## Hf2NbMo3 [R-3m], -2% biaxial strain in the (0001) plane
DFT-HSE06 results
computed band gap E_g: 0.0 eV

## C2H8FN4O4P [#9], uniaxially strained by -2.4% along [001]
rVV10 results
computed band gap E_g: 4.9 eV

## N2 Te1 U2 [#164]
DFT-PBEsol results
computed band gap E_g: 0.0 eV

## Hf2OsIn intermetallic [#123]
HSE12 results
computed band gap E_g: 0.0 eV

## S1 Sc2 Te1 [#160]
DFT (LDA) results
computed band gap E_g: 0.0 eV

## Ba1 Gd1 I1 O6 [#149]
DFT-HSE06 results
computed band gap E_g: 3.8 eV

## Mn5Pt4Au intermetallic [#123], ISPIN = 1
DFT-HSE06 results
computed band gap E_g: 0.0 eV

## magnesium zinc oxide MgZn2O3 [#156]
GW (G₀W₀@PBE) results
computed band gap E_g: 2.6 eV
experimental value: MgZn2O3 (alloy, P63mc): band gap = 3.99 eV (film, optical transmission)

## Si [C2/m], +1.2% biaxial strain in the (010) plane
DD-r2SCANH results
computed band gap E_g: 1.0 eV
experimental value: unstrained Si (diamond, Fd-3m): band gap = 1.11 eV (298 K)

## CoPd2 intermetallic [#63], ↑↑↓↓ spin order
WC results
computed band gap E_g: 0.0 eV

## yttrium gallium aluminum nitride YGa3Al2N6 [#21]
RS-DDH results
computed band gap E_g: 3.5 eV

## C4H8N2O2S [#2]
evGW@r2SCAN results
computed band gap E_g: 5.8 eV